DFT results

compound & space group & theory & volume per atom [Å^3/atom] & experiment \\
\hline
NbFeAs & F-43m & LDA & 14.6 & - \\
Ruddlesden-Popper Ba$_2$SnO$_4$ & I4/mmm & rigid-ion Morse (force field) & 16.4 & volume = 16.17 Å³/atom (diffraction) \\